DFT results

HSE06 gives Hg2STe (Pmc21) a volume of 30.5 Å³ per atom.

PBEsol gives InBN₂ (P3m1) a volume of 10.4 Å³ per atom.

r2SCAN+rVV10 gives intermetallic Ta₅WMn₄ (P4/mmm) (at 6 GPa) a volume of 14.3 Å³ per atom.

rVV10 gives C₁₈H₁₀Cl₂N₂O₄ (P2₁/c) a volume of 10.1 Å³ per atom. Measurements on it find a volume of 10.73 Å³/atom (305 K, diffraction).

r2SCAN predicts that intermetallic Mg₂LaAu₂Ga₂ (R3̄m) has a volume of 21.4 Å³ per atom.

HSE06+D3 predicts that Sc₂H₂ClBr₃ (P3m1) has a volume of 19.1 Å³ per atom.

r2SCAN predicts that InAl₃BAs₅ (R3m) has a volume of 22.2 Å³ per atom.

SevenNet-0 (machine-learned potential) gives intermetallic TaNi₇ (Fm3̄m) (-1.5% uniaxial strain along [110]) a volume of 11.6 Å³ per atom.

LDA gives pyrite-type germania a volume of 8.7 Å³ per atom. When GeO2 (P42/mnm) is measured, the volume is 9.26 Å³/atom (diffraction).

PET-OMat-S (machine-learned potential) predicts that In2Au2Sn3 (I4/mmm) (+0.5% uniaxial strain along [010]) has a volume of 24.7 Å³ per atom.

r2SCAN predicts that intermetallic Mg₃Pd₄Ga₂ (P3̄m1) has a volume of 15.4 Å³ per atom.

r2SCAN+rVV10 predicts that SnPbSeTe (P4/nmm) (-0.75% biaxial strain in the (001) plane) has a volume of 30.0 Å³ per atom.

PET-OMAD-S (machine-learned potential) predicts that BaCa₂Zn₂MgCd (R3m) has a volume of 29.7 Å³ per atom.

SG4 predicts that intermetallic Sr₂PtNi₃ (R3̄m) has a volume of 17.1 Å³ per atom.

PBEsol predicts that AuIn₃P₂Te₂ (P4̄m2) has a volume of 28.8 Å³ per atom.

PBEsol gives the hafnium gallium carbide Hf₂GaC (R3m) (at 2 GPa) a volume of 15.7 Å³ per atom.

PBEsol predicts that the barium bismuth oxide Ba₂Bi₂O₅ (P2₁/c) (at 3 GPa) has a volume of 17.3 Å³ per atom.

r2SCAN predicts that In3Ga4Sb3As4 (R3m) (-2% biaxial strain in the (10-10) plane) has a volume of 27.2 Å³ per atom.

PBEsol predicts that Nb4Mn4Ni4GaSi3 (P-43m) has a volume of 12.5 Å³ per atom.

PBEsol gives intermetallic Ir₃Co₄Rh (P4mm) a volume of 12.2 Å³ per atom.

PBEsol gives the nickel vanadium germanide Ni₄V₂Ge₅ (Ibam) (+2% uniaxial strain along [100]) a volume of 13.5 Å³ per atom.

PBEsol gives LaMn2GeSi (I4mm) (+1.5% biaxial strain in the (001) plane) a volume of 17.2 Å³ per atom.

rev-vdW-DF2 predicts that In₄Al₂N₅As (P3m1) has a volume of 15.8 Å³ per atom.

BEEF-vdW predicts that phosphorus pentaiodide (PI₅) (P4/nmm) (at 8 GPa) has a volume of 31.8 Å³ per atom.